First-principles data

[HSE06@PBE] α-cristobalite SiO2 [#92], at 6 GPa: calculated energy gap = 7.82 eV [experiment: SiO2 (phase not stated) at ambient pressure: band gap 8.6 eV]
[PET-MAD-S 1.6 (machine-learned potential)] BeSO4 [I-4], +2.4% biaxial strain in the (001) plane: atomic volume = 12.1 Å³/atom [experiment: unstrained BeSO4 (I-4): volume 11.59 Å³/atom (diffraction)]
[optB88-vdW] tetragonal InScLaN3 [#107]: calculated energy gap = 0.27 eV
[GFN1-xTB (tight binding)] cubic Ag [#225]: atomic volume = 18.9 Å³/atom [experiment: volume 17.05 Å³/atom (293 K, diffraction)]
[GW (G0W0 from PBE)] antifluorite Li2S [Fm-3m], +1.5% shear strain between [110] and [001]: calculated energy gap = 4.97 eV
[HSE06@PBE] trigonal ordered Ga0.5Al0.5N [#156], -2.4% biaxial strain in the (0001) plane: calculated energy gap = 4.30 eV
[SevenNet-0 (machine-learned potential)] trigonal VTa2CN2 [#156]: G_VRH = 92.15 GPa, Hill-averaged Young's modulus = 248.5 GPa, elastic constant C11 = 422.7 GPa, elastic constant C12 = 179.5 GPa, elastic constant C13 = 173.0 GPa, elastic constant C33 = 585.2 GPa
[LDA] tetragonal ordered AlAs0.5Sb0.5 [#115]: atomic volume = 25.3 Å³/atom